Computed values

Iron substituting for scandium (Fe_Sc) in orthorhombic perovskite YScO3 (25% Fe doping) was studied in r²SCAN (remark: doubtful: two programs disagree under PBEsol), where its calculated largest Eg near the Fermi energy equals 1.719 eV and its calculated E_LUMO − E_HOMO equals 1.719 eV. Measurements on YScO3 (amorphous) find a band gap of 6.0 eV (film).

Sodium substituting for potassium (Na_K) in KBS2 (R-3c) (substituted fraction x = 1/6) was studied in HSE, where its calculated largest Eg near the Fermi energy equals 3.807 eV and its calculated E_LUMO − E_HOMO equals 3.807 eV.

Nitrogen substituting for oxygen (N_O) (site 4 of 4) in BaPbHf2O6 (Pmm2) (4.17% N doping) was studied in HSEsol, where its calculated largest Eg near the Fermi energy equals 2.353 eV, its calculated E_LUMO − E_HOMO equals 1.629 eV, its total magnetization of the cell equals 1 μ_B and its highest spin moment of any atom equals 0.521 μ_B.

Lead substituting for bismuth (Pb_Bi) in K2YBiS4 (P2/m) (substituted fraction x = 1/4) was studied in HSE, where its calculated largest Eg near the Fermi energy equals 2.399 eV and its calculated E_LUMO − E_HOMO equals 0.000 eV.

titanite-type CaGe2O5 (C2/c) was studied in LDA, where its calculated largest Eg near the Fermi energy equals 2.646 eV and its calculated E_LUMO − E_HOMO equals 2.646 eV.

Y2CSe (P6_3/mmc) was studied in LAK, where its calculated largest Eg near the Fermi energy equals 0.387 eV and its calculated E_LUMO − E_HOMO equals 0.387 eV.

Sc substituting for In (site 1 of 2) in InAlN2 (Pmm2) (1 in 12) was studied in evGW0@r2SCAN, where its calculated largest Eg near the Fermi energy equals 1.850 eV and its calculated E_LUMO − E_HOMO equals 1.850 eV. In experiments on Al0.5In0.5N (alloy, wurtzite, P63mc), the optical gap is 2.56 eV (film, sputtered on sapphire, degenerate n-type 10^20-10^21 cm-3, Burstein-Moss shifted).

Within HSE, 2H-ScCuO2 (P63/mmc) is found to have a calculated largest Eg near the Fermi energy of 3.691 eV and a calculated E_LUMO − E_HOMO of 3.691 eV. In experiments on ScCuO2 (phase not stated), the band gap is 3.5 eV.

In2Al5AsSb6 (Imm2) was studied in DD-r2SCANH, where its calculated largest Eg near the Fermi energy equals 1.307 eV and its calculated E_LUMO − E_HOMO equals 1.307 eV.

Within AM05+SOC, palladium substituting for zinc (Pd_Zn) in pyrite-type ZnO2 (substituted fraction x = 1/16) (remark: doubtful) is found to have a calculated largest Eg near the Fermi energy of 0.801 eV. Experimentally, ZnO2 (Pa-3) has a band gap of 4.6 eV (nanostructure, optical absorption).

Br substituting for I in Cu2HgI4 (P-42m) (1 in 16) was studied in HSE (remark: doubtful), where its calculated largest Eg near the Fermi energy equals 1.426 eV. As measured, Cu2HgI4 (I-42m) has a band gap of 1.96 eV (film, optical measurement).

Tin substituting for silicon (Sn_Si) in CuSiO3 (Pmma) (25% Sn doping) was studied in LDA+U (remark: not the ground state), where its calculated largest Eg near the Fermi energy equals 1.590 eV and its calculated E_LUMO − E_HOMO equals 1.590 eV. Measurements on undoped CuSiO3 (dehydrated dioptase, R-3) find a band gap of 3.52 eV (powder, 300 K, UV-VIS reflectance).

Within r2SCAN+D3(BJ), LiNbO3-type ZnTiO3 is found to have a calculated largest Eg near the Fermi energy of 3.278 eV and a calculated E_LUMO − E_HOMO of 3.278 eV. As measured, ZnTiO3 (R-3) has a band gap of 3.1 eV.

Indium substituting for thallium (In_Tl) (6-fold site) in Nb2Tl5S4Br9 (C2/m) (substituted fraction x = 1/10) was studied in DSH, where its calculated largest Eg near the Fermi energy equals 3.432 eV and its calculated E_LUMO − E_HOMO equals 3.432 eV.

Within SOGGA11, PtSSe (R-3m) is found to have a calculated largest Eg near the Fermi energy of 0.344 eV and a calculated E_LUMO − E_HOMO of 0.344 eV.

Within r2SCAN+D3(BJ)-ATM, β-Y2Si2O7 (C2/m) is found to have a calculated largest Eg near the Fermi energy of 5.476 eV and a calculated E_LUMO − E_HOMO of 5.476 eV.